Calculated properties

ZrSn2S4Se2 in Cm, -0.75% biaxial strain in the (010) plane
functional: LDA
energy relative to the unstrained cell: 0.636 meV/atom
mean in-plane stress, positive in tension: -0.619 GPa

Sc2Se2Te in Immm, +0.5% biaxial strain in the (100) plane
functional: HSE06
theoretical band gap: 1.46 eV

Hf2RuRh in Fm-3m, No. 225
functional: PBEsol
formation energy: -0.77 eV per atom

ScLa2Ga3 in P4/mmm, No. 123
functional: PBEsol
bulk modulus: 65 GPa

Tl2Ga2AlN5 in R3m, No. 160
functional: HSE06
volume: 13.3 Å³ per atom

CuAgCd2Ga2Se6 in P1
functional: PBEsol
volume: 24.6 Å³ per atom

TiPtPd2 in P4/mmm, No. 123, on the lattice of HfPtPd2
functional: r2SCAN
remark: without LO-TO splitting
highest zone-center phonon frequency: 182 cm⁻¹

SiSSe in Cmmm, No. 65, at 2 GPa
functional: rev-vdW-DF2
remark: without LO-TO splitting
highest zone-center phonon frequency: 576 cm⁻¹

Rh2Sn3Pb in Fmm2, No. 42, at 6 GPa
functional: r2SCAN
density of states within about 0.2 eV of the Fermi level: 0.367 states/eV per atom

InCdBiCl6 in P312
functional: PBEsol
lowest optical phonon at the zone centre (negative if imaginary): 32.11 cm⁻¹
mean electronic relative permittivity: 4.020
long-wavelength refractive index (mean over directions): 2.005
birefringence (extraordinary less ordinary index): -0.062

HfPtCu2 in P4/mmm, No. 123
functional: PBEsol
volume: 14.8 Å³ per atom

tetragonal SiS2, +0.8% biaxial strain in the (001) plane
functional: PET-OMat-S (machine-learned potential)
remark: without LO-TO splitting
highest zone-center phonon frequency: 527 cm⁻¹
experimental value: unstrained SiS2 (bulk chain structure of edge-sharing tetrahedra, Ibam): highest zone-centre phonon 630 cm⁻¹ (Raman)